Simulation summary

NiSiP₂ (Ima2, No. 46) was studied in WC (remark: doubtful: it includes the strain energy of another functional's geometry), where its total energy with respect to the P4̄m2-ordered phase equals 36.61 meV per atom.
monoclinic bismuth sesquioxide (uniaxially strained by -1% along [100]) was studied in DFT-r2SCAN, where its cell volume per atom equals 16.6 Å³ per atom. Measurements on unstrained Bi2O3 (P21/c) find a volume of 16.51 Å³/atom (diffraction).
Within DFT (LDA), C₃₄H₂₈N₄ (C2/m, No. 12) (P = 3 GPa) is found to have a cell volume per atom of 7.7 Å³ per atom. In experiments on C34H28N4 (C2/m) at ambient pressure, the volume is 10.25 Å³/atom (296 K, diffraction).
Pd2AuAgSn4 (P-3m1) was studied in DFT-PBEsol (remark: without LO-TO splitting), where its highest optical phonon frequency at Γ equals 189 1/cm.
Within BLYP, Cr₂NbVO₈ (Pmmm, No. 47) is found to have a formation energy of -2.33 eV per atom.
Within DFT (LDA), half-Heusler HfPtPb (F-43m) is found to have a C44 of 68.28 GPa, a Poisson's ratio (Hill) of 0.321, a longitudinal sound velocity v_l (polycrystalline) of 3.911 km s⁻¹, a speed of sound (shear waves, polycrystal) of 2.006 km s⁻¹ and a θ_D from the mean sound velocity of 241.6 K.
Nb₆Zn₇ (R3̄m, No. 166) was studied in DFT-r2SCAN, where its cell volume per atom equals 15.4 Å³ per atom.
KScTe₂ (R3̄m, No. 166) was studied in PET-OMat-S (machine-learned potential), where its lowest Γ-point phonon frequency excluding acoustic modes (imaginary reported as negative) equals 85.45 1/cm.
Within SevenNet-l3i5 (machine-learned potential), Na₂TlNbO₄ (I4̄2m, No. 121) is found to have a formation energy of -1.95 eV per atom.
Sr₅Pd (P4/mmm, No. 123) was studied in DFT-PBEsol, where its formation energy equals -0.15 eV per atom.
Within DFT-HSE06, La₄Al₂O (I4/mmm, No. 139) is found to have a cell volume per atom of 28.8 Å³ per atom.
AlGaP2Te4Se4 (P1) was studied in TASK, where its m_e* equals 0.71 m₀.